Calculated properties

1. CdCl2-type NiCl₂: rev-vdW-DF2 mean atomic volume 19.5 Å³ per atom [expt.: volume = 20.31 Å³/atom (diffraction)]
2. MoReS4 in P-6m2, at 1 GPa: HSE calculated bandgap 0.00 eV
3. GaAlP₂ in P-4m2: RPBE+D3 directionally averaged hole effective mass (harmonic mean) 0.290 mₑ
4. ZrTa₃Si₄ in Pm: GGA-PBE ρ 9.711 g/cm^3, mean nearest-neighbour distance 2.533 Å, a 5.075 Å, lattice constant b 3.807 Å, c lattice constant 6.606 Å, conventional-cell β 90.68 deg
5. SeS₂ in C2, at 2 GPa: revPBE+D3(BJ) (remark: doubtful) directionally averaged hole effective mass (harmonic mean) 0.408 mₑ
6. Cu₄In₃GaO₈ in P2/m: DFT-LDA (remark: doubtful: the gap is so narrow that the bands may be inverted) average electron effective mass 0.46 mₑ
7. CdAg4Sb2 in R-3m: PET-MAD-S 1.6 (machine-learned potential) lowest optical phonon frequency at Γ (imaginary shown as negative) 33.50 1/cm
8. Sn₄S₃Te in R-3m: PET-OMAD-S (machine-learned potential) K0 53 GPa
9. HfSiO₄ in P2: r²SCAN formation energy from the elements -3.23 eV/atom [expt.: HfSiO4 (hafnon (zircon structure), I41/amd): formation enthalpy = -2050.6 kJ/mol (298 K, drop solution calorimetry)]
10. Ge₂Sb₂Te₅ in Cm, +2% biaxial strain in the (001) plane: GGA-PBE mean atomic volume 33.3 Å³ per atom
11. KCdI3 in Pm-3m, at 6 GPa: r²SCAN mean atomic volume 35.2 Å³ per atom
12. ScAl₂N₃ in Immm: GGA-PBEsol ρ 4.168 g/cm^3, mean nearest-neighbour distance 2.043 Å, a 2.955 Å, lattice constant b 4.291 Å, c lattice constant 8.858 Å, Sc-site bond length averaged over the 6 nearest neighbours 2.162 Å
13. Sn₂GeSi in Pm: MACE-MPA-0 (machine-learned potential) (remark: without LO-TO splitting) highest phonon wavenumber at q = 0 (without LO–TO splitting) 355 1/cm
14. Ga₂AlP₂Sb in P3m1: MACE-MPA-0 (machine-learned potential) formation energy from the elements -0.30 eV/atom
15. NiCuAl₂ in P4/mmm: GGA-PBE electronic density of states near the Fermi level (within about 0.2 eV) 0.226 states/eV per atom, average band velocity magnitude at EF 9.264 10⁵ m/s, G_Hill 62.09 GPa, polycrystalline Young's modulus (Hill) 162.0 GPa, stiffness matrix element C11 183.0 GPa, stiffness matrix element C12 117.2 GPa
16. Sr₂FeO₃F in P4/nmm, +1% biaxial strain in the (001) plane, other dimensions held: MACE-MPA-0 (machine-learned potential) E_strained − E_unstrained 1.998 meV per atom, mean in-plane stress (negative in compression) 2.136 GPa